Calculated properties

Q: What does MACE-MPA-0 (machine-learned potential) give for Si3GeO8 (#143) (remark: doubtful: the cell and its end members may not have kept one structure)?
A: The ΔH_mix relative to SiO2 (P6322) and GeO2 (P6322) is 4.475 meV per atom.

Measurements on Ni2KSe2 (I4/mmm) find a = 3.909, c = 13.412 Å (300 K, diffraction).
Q: What does DFT (PBEsol) give for Ni2KSe2 (#139)?
A: The unit-cell parameter a is 3.879 Å, the c is 12.79 Å, the density is 5.426 g/cm³, the average nearest-neighbour interatomic distance is 2.542 Å and the minimum interatomic distance is 2.346 Å.

Q: What does r2SCAN+SOC give for TiAl2 (Cmmm)?
A: The average DOS within approximately ±0.4 eV of the Fermi level is 0.439 states/eV per atom.

Task: estimate the mBJ result for As_Se in cubic Na3SbSe4 (1 in 16).
Answer: total spin moment per cell 1 Bohr magnetons and largest local magnetic moment (spin contribution) 0.436 Bohr magnetons

Task: estimate the PBE+D3(BJ) result for a sheet of WMoSTe3 (Cm) (2 layers).
Answer: cleaving energy 0.6 J m⁻²

Q: What does PET-OMat-S (machine-learned potential) give for Bi2GaIn (#115)?
A: The atomic volume is 29 Å³/atom.

Q: What does PET-MAD-S 1.6 (machine-learned potential) give for ZnMgHgCdSe4 (#39)?
A: The formation energy per atom is -0.8 eV atom⁻¹.

Task: estimate the MACE-MPA-0 (machine-learned potential) result for In4CuAg (#97).
Answer: modulus of rigidity (Hill average) 11.94 GPa, E_VRH 33.36 GPa, stiffness matrix element C11 73.29 GPa, stiffness matrix element C12 46.91 GPa, stiffness matrix element C13 41.88 GPa and stiffness matrix element C33 75.47 GPa

Q: What does DFT (PBEsol) give for the (11-20) face of MoZrN2 (#187) (4.4 Å film)?
A: The work function is 3.7 eV.

Q: What does PET-OMAD-S (machine-learned potential) give for Al3Ga2B3N8 (#6)?
A: The modulus of rigidity (Hill average) is 140.1 GPa, the E_VRH is 350.7 GPa, the Poisson's ratio (Voigt–Reuss–Hill average) is 0.252, the empirically estimated Vickers hardness is 21.15 GPa, the aggregate compressional wave velocity VP is 9.929 km/s and the polycrystalline shear wave velocity is 5.718 km/s.

Experiment gives undoped MgSiAs2 (I-42d) a band gap of 1.83 eV.
Q: What does HSE06@PBE give for Ge_As in chalcopyrite MgSiAs2 (1 in 16)?
A: The calculated largest spacing between adjacent energy levels near the Fermi level is 0.788 eV, the calculated energy gap between occupied and unoccupied states is 0.675 eV, the total spin moment per cell is 1 Bohr magnetons and the largest local magnetic moment (spin contribution) is 0.132 Bohr magnetons.

Q: What does MACE-MPA-0 (machine-learned potential) give for Ge2InSbTe5 (#8)?
A: The atomic volume is 33 Å³/atom.

Q: What does HSE06@PBE give for GaBP2 (#156)?
A: The calculated bandgap is 1.0 eV.

Q: What does SevenNet-0 (machine-learned potential) give for LaKC2O6 (#31)?
A: The bulk elastic modulus is 41 GPa.

Task: estimate the DFT (PBEsol) result for the (100) face of HgCd4Te5 (#44) (4.6 Å film).
Answer: average nearest-neighbour interatomic distance 2.746 Å, slab thickness between the outermost nuclei 2.889 Å and minimum interatomic distance 2.745 Å

As measured, GaCuSe2 (I-42d) has an electron affinity of 4 eV.
Task: estimate the r2SCAN+D3(BJ) result for the (110) face of chalcopyrite GaCuSe2 (#122) (8.0 Å film).
Answer: electron affinity χ 4.1 eV

Task: estimate the DFT-LDA result for the (100) face of ZnTl2GeSe4 (#121) (11.9 Å film).
Answer: electron affinity χ 5.2 eV

Task: estimate the DFT-LDA result for a sheet of GeTiO3 (R-3) (1 layer).
Answer: ionization potential (IP) 5.9 eV

Task: estimate the DFT (PBEsol) result for Ge3Si (#31).
Answer: atomic volume 22 Å³/atom

Task: estimate the EAM (force field) result for the (11-20) face of NiPtCo (#156) (6.6 Å film).
Answer: surface energy γ 2.5 J m⁻²

Task: estimate the DFT (PBE) result for H_i⁰ in cubic WO3 (32-atom cell, W-rich).
Answer: E_f 2.5 eV

Task: estimate the DFT (PBE) result for the (11-20) surface of TaNbC2 (P-6m2) (5.6 Å film).
Answer: average DOS within approximately ±0.2 eV of the Fermi level 0.272 states/eV per atom

Q: What does rigid-ion Morse (force field) give for the (010) face of Al2GeSiO7 (#8) (11.8 Å film)?
A: The surface energy γ is 2.5 J m⁻².

Task: estimate the r2SCAN meta-GGA result for a sheet of NbMoS3Se.
Answer: average DOS within approximately ±0.4 eV of the Fermi level 0.420 states/eV per atom